{"formula": "SnPd₇P₂", "sg": "#69", "xc": "HISS", "computed energy band gap [eV]": 0.00}
{"formula": "La2CoPtGe4", "sg": "Amm2", "case": "(110) surface, 6.1 Å film", "xc": "HSE12s", "computed energy band gap [eV]": 0.00}
{"formula": "ScAsTe(100) slab", "sg": "#129", "case": "3.9 Å thick", "xc": "GGA-PBEsol", "computed energy band gap [eV]": 0.00}
{"formula": "WVNb₂(110) slab", "sg": "#225", "case": "9.0 Å thick", "xc": "HSE12s+SOC", "computed energy band gap [eV]": 0.00}
{"formula": "Ta3Cr", "case": "(110) film, about 9 Å thick", "xc": "HSE", "computed energy band gap [eV]": 0.00}
{"formula": "PtCaH₄", "case": "(001)-oriented film, thickness t ≈ 10 Å (ordered-cell indices), F substitution at the outermost H sites", "xc": "DFT-LDA", "computed energy band gap [eV]": 1.70}
{"formula": "Ir₂Sc₃Mg", "case": "(110)-oriented film, thickness ≈ 9 Å, indices referred to the ordered cell", "xc": "HISS", "computed energy band gap [eV]": 0.00}
{"formula": "Tl₃Cs₂Cl₅(100) slab", "sg": "#12", "case": "20.0 Å thick", "xc": "HSE", "computed energy band gap [eV]": 3.84}
{"formula": "Sn₂Sc₆O(0001) slab", "sg": "#164", "case": "10.2 Å thick", "xc": "HSE", "computed energy band gap [eV]": 0.00}
{"formula": "ordered Ga₀.₇₅Al₀.₂₅N(010) slab", "sg": "#8", "case": "6.3 Å thick", "experimental value": "Ga0.75Al0.25N (alloy, P63mc): band gap = 3.95 eV (film, 106 nm, 300 K, spectroscopic ellipsometry)", "xc": "PBE0@PBE", "computed energy band gap [eV]": 4.00}
{"formula": "CuClI(010) slab", "sg": "#2", "case": "11.7 Å thick", "xc": "r²SCAN", "computed energy band gap [eV]": 0.00}
{"formula": "SiC (silicon carbide)", "sg": "#38", "case": "(010)-oriented surface, 12.6 Å thick", "experimental value": "bulk SiC (4H, P63mc): band gap = 3.29 eV", "xc": "r²SCAN", "computed energy band gap [eV]": 0.00}